PET-MAD-S 1.6 (machine-learned potential) gives ZnHgSeTe in P3m1, #156 (remark: without LO-TO splitting) a highest-frequency Γ mode without LO–TO splitting of 223 cm-1. GGA-PBEsol predicts that Ti4BC in Imma, #74 (pressurized to 16 GPa) has a DOS within ~0.4 eV of EF of 0.681 states/eV per atom. optB86b-vdW predicts that TiNb4C4 in I4/m, #87 (+1% uniaxial strain parallel to [110]) has a calculated bandgap energy of 0.0 eV. GGA-PBEsol predicts that HgGa2S2Se2 in P1 has a heat of formation of -0.5 eV per atom. HSE06 hybrid DFT predicts that Ag3In2Sn3 in R-3m, #166 (remark: doubtful: it relaxed to a cell whose proportions differ from the given one's by over 8%) has a lowest q = 0 optical phonon frequency ν_opt (minus sign if imaginary) of -32.92 cm-1. r2SCAN meta-GGA predicts that hexagonal Al4SiC4 (pressurized to 1.5 GPa) has a direction-averaged hole mass mh (harmonic mean) of 1.077 m_0. HSE06 hybrid DFT predicts that Na3GaI4 in I4/mmm, #139 has an average volume per atom of 35 Å^3/atom. r2SCAN meta-GGA gives Sc8HfP6 in R-3 (at 1.5 GPa) an average volume per atom of 20 Å^3/atom. GGA-PBEsol predicts that MgHgSeTe in Pmm2, #25 has a me* of 0.06 m_0. r2SCAN meta-GGA gives Y4Ir3Au in P4/mmm, #123 a heat of formation of -0.9 eV per atom. rev-vdW-DF2 gives V2Hf2S5Se3 in Pm, #6 an average volume per atom of 21 Å^3/atom. TASK gives Si2H7NS in Cc (+1.5% biaxial strain in the (001) plane) a calculated minimum direct energy gap of 4.321 eV. HSE06 hybrid DFT predicts that AmOCl (americium oxychloride) in P4/nmm, #129 (+1.5% uniaxial strain parallel to [110]) has an average volume per atom of 18 Å^3/atom. Experimentally, unstrained AmOCl (P4/nmm) has a volume of 18.08 Å³/atom (diffraction). HSE06+D3 predicts that As2Se3 (arsenic triselenide) in C2/m, #12 (pressurized to 1.5 GPa) has a calculated minimum direct energy gap of 1.063 eV and a direction-averaged hole mass mh (harmonic mean) of 0.329 m_0. As measured, As2Se3 (phase not stated) at ambient pressure has a smallest direct gap of 2.0 eV (single crystal, 300 K, optical absorption). PET-OMAD-S (machine-learned potential) predicts that MgWSe4 in P2/c, #13 has a lowest q = 0 optical phonon frequency ν_opt (minus sign if imaginary) of 34.02 cm-1. GGA-PBEsol gives Cd2SeTe in P3m1 a calculated bandgap energy of 0.2 eV. vdW-DF3-opt1 gives Mg4ZrAg5 in P4/mmm, #123 a DOS within ~0.2 eV of EF of 0.485 states/eV per atom. r2SCAN meta-GGA gives SnP2 in Pa-3 a heat of formation of 0.0 eV per atom. PET-MAD-S 1.6 (machine-learned potential) predicts that ZnTiCl6 in R-3, #148 has a lowest q = 0 optical phonon frequency ν_opt (minus sign if imaginary) of 27.20 cm-1. r²SCAN+D3(BJ) predicts that BaMn2O8 in P-3m1 has a density of 3.460 g/cm^3, an average nearest-neighbor distance of 1.687 Å, an a-axis length of 6.434 Å, a c of 5.023 Å and an avg. NN distance at the Ba site (6 neighbors) of 2.660 Å. Measurements on BaMn2O8 (Fddd) find a density of 3.77 g/cm³ (single crystal, specific gravity). HSE06 hybrid DFT predicts that RbNdS2 in R-3m, #166 (under +4.5% shear between [0001] and [11-20]) has a maximum local spin moment of 2.852 μB. MVS gives GeSe2 (germanium diselenide) in I-42d, #122 (under biaxial strain of -1.5% in the (110) plane) a calculated minimum direct energy gap of 2.830 eV. Measurements on unstrained GeSe2 (P21/c) find a band gap of 2.5 eV (crystalline). GGA-PBEsol predicts that CaCd2P2 in P-3m1, #164 (under biaxial strain of +1% in the (0001) plane) has a lowest q = 0 optical phonon frequency ν_opt (minus sign if imaginary) of 73.92 cm-1. OFR2 predicts that Co2AlSi in Fm-3m, #225 (magnetic ordering: ferromagnetic) has a heat of formation of -0.6 eV per atom.